## GaAlAs2 (space group Cm), -1% biaxial strain in the (001) plane
DFT (LDA) results
calculated smallest valence-to-conduction band gap at the same k-point: 0.804 eV

## CuNiF4 (space group Cmmm)
PET-OMat-S (machine-learned potential) results
cell volume per atom: 12 Å3/atom

## Al2PAs (space group R-3m, no. 166), (0001)-plane biaxial strain: +1%
GFN1-xTB (tight binding) results
cell volume per atom: 17 Å3/atom

## V2O5 (divanadium pentoxide) (space group I4/mmm, no. 139), at 12 GPa
DFT (PBEsol) results
volume change: -7.823 %

## Ba2MnAlO5 (space group Imma, no. 74)
DFT (r2SCAN) results
magnetic moment per atom: 0.4 μB per atom

## NaAg3I4 (space group P-43m, no. 215), (001)-plane biaxial strain: -0.75%
DFT (PBEsol) results
cell volume per atom: 36 Å3/atom

## orthorhombic tridymite (silicon(IV) oxide) (space group C2221, no. 20), (100)-plane biaxial strain: +3%
DFT (PBE) results
cell volume per atom: 17 Å3/atom
experimental value: unstrained SiO2 (C2221): volume 15.08 Å³/atom (diffraction)

## ScPb2TaO6 (space group Pmm2, no. 25)
DFT (PBE) results
lowest zone-centre optic mode frequency (negative when imaginary): -76.76 cm⁻¹
⟨ε∞⟩: 6.155

## La5LuO9 (space group Cm, no. 8)
DFT (PBEsol) results
calculated smallest valence-to-conduction band gap at the same k-point: 3.878 eV

## ScNbO4 (space group Pmn21), -2% uniaxial strain along [001]
PET-OMat-S (machine-learned potential) results
cell volume per atom: 12 Å3/atom

## CsCu2I3 (space group Cmcm), +0.75% biaxial strain in the (010) plane
DFT (r2SCAN) results
longest Cs–neighbour distance in the first coordination sphere: 4.118 Å

## InAlSb2 (space group P-4m2, no. 115), at 8 GPa
DFT (PBEsol) results
cell volume per atom: 28 Å3/atom

## Hf4TiC2N3 (space group R3m), +0.75% uniaxial strain along [0001]
PET-MAD-S 1.6 (machine-learned potential) results
cell volume per atom: 12 Å3/atom

## Mo2Ru5Co (space group Amm2, no. 38)
MACE-MPA-0 (machine-learned potential) results
cell volume per atom: 14 Å3/atom

## GeGa2Te4 (space group I-4m2, no. 119)
PET-OMat-S (machine-learned potential) results
lowest zone-centre optic mode frequency (negative when imaginary): -95.96 cm⁻¹

## Li2PtPdZn4 (space group R-3m, no. 166), uniaxial ε_[11-20] = -3%, ε⊥ = 0
DFT (LDA) results
mean distance to the closest neighbouring atom: 2.515 Å
shortest center-to-vertex distance in the Pd coordination polyhedron: 2.529 Å
longest Pd–neighbour distance in the first coordination sphere: 2.560 Å

## 3C-carborundum (space group F-43m, no. 216)
PET-MAD-S 1.6 (machine-learned potential) results
remark: doubtful: it includes the strain energy of another functional's geometry
structural energy difference relative to the P63/mmc form: -547.5 meV/atom

## Hf4TiSe10, sheet, +2% biaxial strain in its plane
DFT (PBEsol) results
electron affinity χ: 5.3 eV

## zinc blende nickelous oxide
DFT (PBEsol) results
density ρ: 5.826 g/cm3
mean distance to the closest neighbouring atom: 1.905 Å
a-axis length: 4.399 Å
Ni-site bond length averaged over the 4 nearest neighbours: 1.905 Å
experimental value: NiO (bunsenite, Fm-3m): density 6.7 g/cm³

## SrFe2ZrO6 (space group P4/mmm), at 12 GPa
DFT (PBEsol) results
a-axis length: 3.634 Å
c lattice constant: 7.313 Å
density ρ: 6.647 g/cm3
mean distance to the closest neighbouring atom: 1.960 Å
shortest center-to-vertex distance in the Zr coordination polyhedron: 2.383 Å
longest Zr–neighbour distance in the first coordination sphere: 2.569 Å

## TaCrN2 (space group P-6, no. 174)
DFT (PBE) results
cell volume per atom: 10 Å3/atom

## YGaAl2N4 (space group P-42m), -0.5% uniaxial strain along [001]
HSE06@PBE results
calculated band gap: 3.1 eV

## glaserite-type K3NaCr2O8, at 3 GPa
DFT (r2SCAN) results
calculated band gap: 3.1 eV

## Fe3AuSi6 (space group R-3m)
DFT (PBE) results
cell volume per atom: 14 Å3/atom